## rhombohedral CoAgAl5 (R3m, #160)
PBEsol results
remark: doubtful: two programs disagree under PBEsol
density of states within about 0.2 eV of the Fermi energy: 0.449 states/eV per atom
maximum local spin moment: 0.525 μ_B

## C6H7N3OS (P21/c), at 1 GPa
r²SCAN+D3(BJ) results
volume: 9.6 Å³ per atom
measured: C6H7N3OS (P21/c) at ambient pressure: volume = 9.96 Å³/atom (294 K, diffraction)

## face-centered cubic nickel, +1% biaxial strain in the (110) plane
PBEsol results
density of states within about 0.2 eV of the Fermi energy: 1.705 states/eV per atom
average electron speed at the Fermi level: 2.766 10⁵ m/s
spin polarisation of the electronic states near the Fermi level: -80.17 %
maximum local spin moment: 0.615 μ_B
MAE per atom (> 0 for easy axis): 0.019 meV atom⁻¹
magnetocrystalline anisotropy energy density (positive for an easy axis): 0.287 MJ/m³
measured: unstrained Ni (Fm-3m): ordered moment = 0.62 μB (for Ni, neutron scattering), magnetic anisotropy constant = -0.0057 MJ/m³ (298 K)

## cubic As4GeS8 (F-43m, #216)
PET-OMat-S (machine-learned potential) results
C11: 35.25 GPa
C12: 38.75 GPa
C44: 9.93 GPa

## C16H10ZnN4O2 (P-1), -2.4% uniaxial strain along [100]
vdW-DF results
theoretical smallest valence-to-conduction band gap at the same k-point: 2.564 eV

## AlGaMgO4 (R3m)
LDA results
volume: 10.2 Å³ per atom

## orthorhombic Mn2B2Ga (Cmmm, #65)
PBEsol results
volume: 8.9 Å³ per atom

## trigonal Ga3AlTeSe3 (P3m1, #156), +0.5% biaxial strain in the (0001) plane
r²SCANh results
theoretical smallest valence-to-conduction band gap at the same k-point: 1.405 eV

## trigonal Mg5ZnSe3Te3 (P3m1, #156)
LDA results
effective mass of electrons: 0.16 m₀

## rhombohedral RbErS2 (R-3m, #166), -1% uniaxial strain along [1-100]
PBEsol results
volume: 26.2 Å³ per atom
measured: unstrained RbErS2 (R-3m): volume = 26.67 Å³/atom (293 K, diffraction)

## rhombohedral LiHgSeH (R-3m, #166)
HSE06 results
effective mass of electrons: 0.16 m₀

## triclinic CrPtF6 (P-1, #2), on the lattice of CuPtF6
PBEsol results
magnetization M: 0.25 μ_B/atom

## orthorhombic Ga2Te5 (digallium pentatelluride) (Cmc2_1, #36), +0.8% uniaxial strain along [100]
HSE06+D3 results
theoretical band gap E_g: 1.26 eV
measured: Ga2Te5 (I4/m): smallest direct gap = 1.36 eV (film, optical absorption corrected for scattering)

## rhombohedral AuVF6 (R-3, #148), +3% uniaxial strain along [0001]
r2SCAN results
theoretical smallest valence-to-conduction band gap at the same k-point: 0.813 eV

## Li3Cu7 (C2/m)
PET-MAD-S 1.6 (machine-learned potential) results
volume: 11.7 Å³ per atom

## trigonal Cd6S2SeTe3 (P3m1, #156), -1.6% biaxial strain in the (10-10) plane
Stillinger-Weber (force field) results
volume: 29.1 Å³ per atom

## BaMgCu2P2 (P-3m1)
HSE06 results
density of states within about 0.2 eV of the Fermi energy: 0.027 states/eV per atom

## triclinic C2H8ClNOPb (P-1, #2)
HSE06+D3(BJ) results
compression modulus: 7 GPa

## NbCo3 (I4/mmm)
MVS results
magnetization M: 0.71 μ_B/atom
measured: NbCo3 (C15, Fd-3m): saturation moment per atom = 0.128 μB

## ZrAu3 (Pmmn)
HSE06 results
theoretical band gap E_g: 0.00 eV

## hexagonal CoNi3 (P-6m2, #187), +1.5% biaxial strain in the (0001) plane
LDA results
volume: 10.2 Å³ per atom

## monoclinic NiBiF5 (C2/c, #15), spins up-down-up-down
PBEsol results
mean nearest-neighbour (NN) spacing: 2.015 Å

## BaSnO3 (P21/m)
HSE06 results
theoretical band gap E_g: 4.24 eV
measured: BaSnO3 (perovskite, Pm-3m): band gap = 3.1 eV

## hexagonal TiVIr6 (P-6m2, #187)
r²SCAN+D3(BJ) results
volume: 13.9 Å³ per atom

## monoclinic C3H6N8O (P2_1/c, #14), at 4 GPa
rVV10 results
volume: 8.2 Å³ per atom
measured: C3H6N8O (P21/c) at ambient pressure: volume = 9.62 Å³/atom (116 K, diffraction)

## tetragonal LiMgIr8Zn2Ga4 (I4/mmm, #139)
PBEsol results
formation enthalpy: -0.33 eV/atom

## orthorhombic PbSi5 (Fmm2, #42), at 2 GPa
r2SCAN results
theoretical band gap E_g: 0.00 eV

## trigonal WMoAs2Br2 (P3m1, #156), -2% biaxial strain in the (0001) plane
GW (G0W0@PBEsol) results
theoretical band gap E_g: 0.85 eV

## cubic HfCrRuAl (F-43m, #216)
r²SCAN-L results
maximum local spin moment: 3.008 μ_B

## hexagonal Ca2In (P-62m, #189)
r²SCAN+rVV10 results
remark: doubtful: it includes the strain energy of another functional's geometry
formation enthalpy: -0.45 eV/atom

## tetragonal BeCdO2 (I-42d, #122)
r2SCAN results
volume: 10.4 Å³ per atom

## rhombohedral MgY2HfO6 (R3, #146)
SevenNet-l3i5 (machine-learned potential) results
formation enthalpy: -3.35 eV/atom